Q: What does GGA-PBEsol give for Ti2NbCN2(001) surface (space group Immm, No. 71) (4.6 Å film)?
A: The work function is 3.1 eV.

Q: What does GGA-PBE give for a two-dimensional crystal of Sn2Ge2H (with F for the outermost H)?
A: The work function is 7.5 eV.

Q: What does GGA-PBEsol give for MoC(110) surface (space group F-43m, No. 216) (8.2 Å film)?
A: The work function is 5.0 eV.
Experimentally, MoC (phase not stated) has a work function of 3.8 eV.

Task: estimate the GGA-PBE result for InGaTe2(11-20) surface (space group R-3m, No. 166) (8.3 Å film).
Answer: work function 4.5 eV

Task: estimate the LDA result for Cu(311) surface (space group Fm-3m, No. 225) (10.7 Å film).
Answer: work function 4.8 eV
As measured, the (311) surface of Cu (Fm-3m) has a work function of 4.42 eV ((311) face).

Task: estimate the GGA-PBEsol result for a two-dimensional crystal of rhombohedral graphite (C) (1 layer).
Answer: work function 4.3 eV
In the lab, C (P63/mmc) shows a work function of 4.8 eV (film, 7 layers, Kelvin probe force microscopy in ultra-high vacuum).

Q: What does rev-vdW-DF2 give for HfZrCN(11-20) surface (space group R3m, No. 160) (8.1 Å film)?
A: The work function is 3.5 eV.

Q: What does GGA-PBE give for BeCoNiGe(110) surface (space group F-43m, No. 216) (3.9 Å film)?
A: The work function is 4.7 eV.

Task: estimate the HSE06 result for Vac_Sb^{0} in a sheet of BiSbTe3 (20-atom cell) (remark: doubtful: the cell, or its vacuum, may be too small for this result).
Answer: work function 5.4 eV

Task: estimate the RPBE result for Co2ZnSn(110) surface (space group P4/mmm, No. 123) (6.4 Å film).
Answer: work function 4.4 eV

Task: estimate the BLYP result for PtPdGe2(010) surface (space group Pmc21, No. 26) (12.3 Å film).
Answer: work function 4.3 eV

Task: estimate the optB88-vdW result for the (100) surface of LiIr3 (space group Imm2) (6.7 Å film).
Answer: work function 4.2 eV

Task: estimate the GGA-PBEsol result for MnNiSeTe(11-20) surface (space group P3m1, No. 156) (3.9 Å film) (remark: doubtful).
Answer: work function 4.7 eV

Q: What does GGA-PBEsol give for rock-salt ScN(110) surface (14.2 Å film)?
A: The work function is 3.2 eV.

Task: estimate the GGA-PBEsol result for TiWSi4(010) surface (space group Amm2, No. 38) (5.0 Å film).
Answer: work function 4.7 eV

Q: What does r²SCAN give for a (010)-oriented film of TiPtSi2 (about 9 Å thick (on the ordered crystal's own axes), with Al for the outermost Si)?
A: The work function is 4.6 eV.